Computed values

formula	space group	system	method	remark	result	experiment
YMg₃	#225	3 GPa	r²SCAN	-	a-axis length 7.152 Å; mass density 2.938 g/cm³; average distance from each atom to its closest neighbor 3.097 Å; mean bond length between the Mg site and its 8 nearest neighbours 3.097 Å	-
Ge₂As₂STe₄	#160	-	vdW-DF-C09	-	electron band mass 0.17 m₀	-
Zn4SnGeSi2N8	P1	-1% biaxial strain in the (001) plane	GGA-PBE	-	distance from nitrogen to the furthest atom in its first coordination sphere 2.106 Å; lattice strain perpendicular to the (001) planes 0.734 %	-
CdSnO₂	-	sheet, fixed PbSnO₂ cell	GGA-PBE	-	electron affinity χ 3.17 eV	-
molybdenum sulfide selenide	#164	(0001) biaxial strain, ε = -0.8%	r2SCAN+D3(BJ)	-	lattice strain perpendicular to the (0001) planes 0.347 %	-
BeHgZn₂Te₄	#5	-	GLLB-SC	-	directionally averaged hole effective mass (harmonic mean) 0.214 m₀	-
Tl	Fm-3m	+1.5% shear strain between [001] and [110]	WC	-	density of states within about 0.2 eV of the Fermi energy 0.546 states/eV per atom; mean Fermi speed 11.50 10⁵ m/s; strain-induced change in total energy 0.063 meV atom⁻¹; shearing stress 0.091 GPa	-
Mn₃AgN	#115	(001) biaxial strain, ε = -2%	PET-OMat-S (machine-learned potential)	doubtful	V/N 12.5 Å³ per atom	unstrained Mn3AgN (Pm-3m): volume = 12.99 Å³/atom (diffraction)
ZrMoCN	P-3m1	+3% biaxial strain in the (0001) plane	GGA-PBEsol	-	density of states within about 0.2 eV of the Fermi energy 0.597 states/eV per atom; strain-induced change in total energy 21.33 meV atom⁻¹; average in-plane stress (tensile positive) 8.937 GPa	-
ordered TiCl₁.₅I₁.₅	#6	under uniaxial strain of +2.25% in the [010] direction	PBE+D3(BJ)	-	distance from iodine to the furthest atom in its first coordination sphere 2.817 Å; avg. transverse strain εT -0.434 %	-
HfSiN2	P-6m2	-	PET-OMat-S (machine-learned potential)	without LO-TO splitting	maximum zone-center phonon frequency (no LO-TO splitting) 539 cm-1	-
AgCuS2	P21/c	-0.75% biaxial strain in the (001) plane	PET-OMat-S (machine-learned potential)	doubtful: it relaxed to a cell whose proportions differ from the given one's by over 8%	V/N 18.6 Å³ per atom	-
Heusler MnNi2Ge	Fm-3m	+3% uniaxial strain along [001]	GGA-PBEsol	-	total magnetic moment per atom 0.96 μB/atom	-
B2 ScAl	#221	(001) biaxial strain, ε = +1.2%	revPBE	-	calculated band gap Eg 0.00 eV	-
Al₄PAsSb₂	#8	-	HSE06@PBE	-	calculated band gap Eg 1.06 eV	-
WMo2Si6	C222	-1.6% uniaxial strain along [010]	PET-OMAD-S+D3(BJ) (machine-learned potential)	-	V/N 12.7 Å³ per atom	-
CdCl2-type manganese(II) chloride	-	-	DFT-LDA	not the ground state	V/N 20.7 Å³ per atom	-
MgFeSe₂	#8	-	GGA-PBE	-	mean bond length between the Fe site and its 4 nearest neighbours 2.483 Å	-
KMgBi	#129	-	revTPSS	doubtful	directionally averaged hole effective mass (harmonic mean) 0.168 m₀	-
BaSrZr₂O₆	#123	-	GGA-PBEsol	-	V/N 14.4 Å³ per atom	-
C15 MgZn2	Fd-3m	-	GGA-PBEsol	-	V/N 15.9 Å³ per atom	MgZn2 (P63/mmc): volume = 16.23 Å³/atom (diffraction)
AgGaSSe	-	sheet	GGA-PBE	-	density of states within about 0.2 eV of the Fermi energy 0.741 states/eV per atom	-
SnSi₂Ge₃	#44	(001) biaxial strain, ε = -2.4%	GFN1-xTB (tight binding)	without LO-TO splitting	maximum zone-center phonon frequency (no LO-TO splitting) 365 cm-1	-
MnPtNiIn	#216	-	GGA-PBEsol	-	formation energy per atom -0.20 eV atom⁻¹	-
GeSiO4	C2	+0.8% biaxial strain in the (001) plane	SevenNet-l3i5 (machine-learned potential)	-	V/N 16.5 Å³ per atom	-
AuCu₂AsS₄	#111	-	PET-OMat-S (machine-learned potential)	-	bulk modulus K 70 GPa	-
Cu₃TaAs₂I₂	#44	-	HSE	-	calculated band gap Eg 0.00 eV	-
NaNCO	#160	-	GW (G0W0@PBEsol)	-	calculated band gap Eg 7.63 eV	-
FePtNi₂	#47	+1.6% biaxial (001) strain at constant perpendicular cell length	GGA-PBEsol	doubtful	strain-induced change in total energy 9.300 meV atom⁻¹	-
W₂Mo₂SeTe₇	#156	(0001) biaxial strain, ε = -1%	rev-vdW-DF2	-	a-axis length 3.482 Å; c-axis lattice parameter 28.12 Å; mass density 8.616 g/cm³; average distance from each atom to its closest neighbor 2.704 Å; shortest W–X distance (X in the first shell) 2.574 Å; distance from tungsten to the furthest atom in its first coordination sphere 2.741 Å	-
Ti₂RuAl₃	#119	(001) biaxial strain, ε = +1.2%	r²SCAN	-	density of states within about 0.4 eV of the Fermi energy 0.489 states/eV per atom	-
LiInC₁₂	#191	-	r²SCAN	-	V/N 11.7 Å³ per atom	-